Calculated properties

compound; symmetry; case; experimental value; theory; remark; result
tetragonal Nb₃Au₂; #139; -; volume = 17.34 Å³/atom (diffraction); GGA-PBEsol; -; volume 17.3 Å³ per atom
orthorhombic Co₃NiCu₃(010); #44; 8.7 Å thick layer; -; BEEF-vdW; -; magnetic moment 0.81 μB per atom
rhombohedral Ga₇P₆As; #146; -; -; HSE; -; "computed widest gap near the Fermi level 2.242 eV; computed gap between filled and empty levels 2.242 eV"
Ca4YIn5; P4/mmm; (110) surface, 10.7 Å film; -; LDA; doubtful: it includes the strain energy of another functional's geometry; surface energy 0.87 J/m²
FeCoGa; I4mm; (100) surface, 5.7 Å film; -; GGA-PBEsol; -; magnetic moment 1.23 μB per atom
HgGa2Po4; I-42m; -; -; r2SCAN+SOC; doubtful: it includes the strain energy of another functional's geometry; formation energy -0.13 eV per atom
monoclinic BaCa₃La₂Nb₂O₁₂; #6; -; -; r²SCAN; doubtful: the cell and its end members may not have kept one structure; energy of mixing from Ba2LaNbO6 and Ca2LaNbO6 in the C2/m structure 18.55 meV/atom
tetragonal BaCaIr₂N₂; #115; substitutional Na on the Ca site, 1 of 4 replaced; -; HSE; doubtful; substitution energy 2.42 eV
monoclinic PdSn₄; #12; substitutional Pt on the Pd site, 1 of 6 replaced; -; GGA-PBEsol; -; substitution energy -0.16 eV
rhombohedral Ti₃Nb₂Al₂C₃; #166; neutral C self-interstitial, 40-atom host supercell; -; rMS-RPBEl; -; density of states within about 0.4 eV of the Fermi level 0.366 states/eV per atom
trigonal HfSn₂Se₆; #162; freestanding sheet, 3 layers thick; -; r2SCAN+D3(BJ); -; electron affinity 5.75 eV
hexagonal Hf₂GaN(10-10); #194; 11.0 Å thick layer; -; r2SCAN+SOC; -; work function 3.96 eV
monoclinic K₅AuCl₄(010); #12; 4.4 Å thick layer; -; HSE; -; electron affinity 1.25 eV
rhombohedral ZnSiO₃; #161; -; ZnSiO3 (phase not stated): formation enthalpy = -1260 kJ/mol (298 K); HSE; -; formation energy -2.18 eV per atom
rhombohedral OsTlO₃(11-20); #148; 10.7 Å thick layer; -; r²SCAN; -; ionization energy 4.20 eV
cubic Nb₃Ga₂C(001); #213; 3.5 Å thick layer; -; HSE; -; computed band gap 0.00 eV